First-principles data

With SCAN, we obtain for titania in C2/c, #15 a formation energy from the elements of -3.24 eV/atom. Experimentally, TiO2 (P42/mnm) has a formation enthalpy of -943.9 kJ/mol (298 K, CODATA review of thermochemical data).